Computed values

Ni3PtSi8 [Pm-3m, No. 221]; LAK; atomic volume 14.0 Å3/atom
BaCl4Sr [R-3m, No. 166]; DFT-HSE06; atomic volume 30.8 Å3/atom
Ba4MgSn [P4/mmm]; DFT-HSE06; atomic volume 49.2 Å3/atom
Cr3Si-type PtTi3, under 1.5 GPa; DFT-HSE06; atomic volume 15.6 Å3/atom; vs experimental value: PtTi3 (Pm-3n) at ambient pressure: volume = 15.91 Å³/atom (diffraction)